Simulation summary

compound, space group, case, method, remark, calculated energy gap [eV], lab value
PdAu, #129, "(100) slab, slab thickness = 4.3 Å", revPBE, -, 0.0, -
PtPd2, #139, "(001) slab, slab thickness = 17.8 Å", DFT-PBE, -, 0.0, -
BaLi2GeS4, #121, -, DFT-r2SCAN, -, 2.6, band gap = 3.66 eV (tetragonal)
rutile SnO2, -, "(001) slab, slab thickness = 9.7 Å", HSE06@PBE, -, 2.0, "bulk SnO2 (rutile, P42/mnm): band gap = 3.5 eV"
chalcopyrite CuGaSe2, #122, "(110) slab, slab thickness = 5.9 Å", GLLB-SC, -, 1.6, bulk CuGaSe2 (I-42d): band gap = 1.68 eV (bulk)
HfSi4C5, #82, "(100) slab, slab thickness = 10.6 Å", r²SCANh, "doubtful: the step to a band edge, which was taken from another method's bands, may not hold here", 0.5, -
InGaO3, #148, "(0001) slab, slab thickness = 19.1 Å", HSE06@PBE, -, 3.1, "bulk InGaO3 (β-Ga2O3 type, C2/m): band gap = 3.3 eV (approximate)"
ordered Hf0.5Zr2.5N4, #82, -, DFT-PBEsol, -, 1.4, -
Ag4OF, P2/m, -, DFT-r2SCAN, -, 0.0, -
SmCd, #221, -, DFT-PBE, -, 0.0, -
ordered YSc0.5In0.5N2, #139, "(100) slab, slab thickness = 11.9 Å", PBE0, -, 1.9, -
CdTiCl6, C2, "sheet, 1 layer", HSEsol, -, 3.3, -
YSc2GaN4, #1, -, WC, -, 0.6, -
Ce2O3, #164, "(0001) slab, slab thickness = 17.8 Å", DFT-PBEsol, -, 0.0, "Ce2O3 (P-3m1): optical gap = 2.4 eV (at an unstated temperature, on a single crystal)"
ThTe2I2, C2/m, "sheet, 2 layers", DFT-HSE06, -, 1.8, -
ordered Hf0.5Zr0.5S2, #12, "2D slab, 1 ML", PBE0@PBE, -, 2.7, -
rock-salt NaBr, Fm-3m, "(110) surface, 4.3 Å film", DFT-HSE06, -, 5.0, bulk NaBr (Fm-3m): optical gap = 6.7 eV (lowest absorption peak)
InSbTe3, #160, -, DFT-PBE, -, 0.0, -
L10 FePd, -, "(110) slab, slab thickness = 7.6 Å", DFT-PBEsol, -, 0.0, -
Zr2CS MAX phase, -, "(11-20) slab, slab thickness = 8.5 Å", DFT-r2SCAN, -, 0.0, "bulk Zr2CS (211 MAX phase, hexagonal, P63/mmc): band gap = 0 eV (metallic, no gap)"
bcc K, -, "(001) slab, slab thickness = 10.4 Å", DFT-r2SCAN, -, 0.0, "bulk K (bcc, Im-3m): band gap = 0 eV (a metal, no gap)"
ordered Ge0.25Si0.75, #10, "(001) slab, H-terminated 20.3 Å slab", DFT-PBEsol, -, 0.5, -
GaAlNP, Cm, "(010) surface, 3.5 Å film", DFT-PBEsol, -, 2.6, -
ordered Sb2Se0.5Te2.5, #12, "2D slab, 1 ML", DFT (LDA), -, 0.5, -
Pt3Se2S4, -, 2D slab, DFT-HSE06, -, 2.3, -
ordered KI0.25Cl0.75, #221, -, DFT-PBEsol, -, 4.5, -
MoNi, -, "(001) slab, ~11 Å thick ({001} of the parent tetragonal lattice), outermost Mo replaced by W", WC, -, 0.0, -
Ni2O3, #167, -, DFT-r2SCAN, -, 0.0, -
Na2Te, #225, "(111) slab, slab thickness = 16.4 Å", DFT (LDA), -, 2.1, -
arsenopyrite (FeAsS), -, "(010) slab, slab thickness = 14.0 Å", DFT-PBEsol, doubtful: the gap is so narrow that the bands may be crossed or inverted, 0.0, bulk FeAsS (P21/c): band gap = 0.78 eV
AgCuGa2O4, #187, "(11-20) slab, slab thickness = 7.5 Å", DFT-PBE, -, 0.4, -
rutile-type ZrO2, #136, "(001) slab, slab thickness = 4.8 Å", DFT-PBE, -, 2.6, bulk ZrO2 (phase not stated): band gap = 5.8 eV (indirect)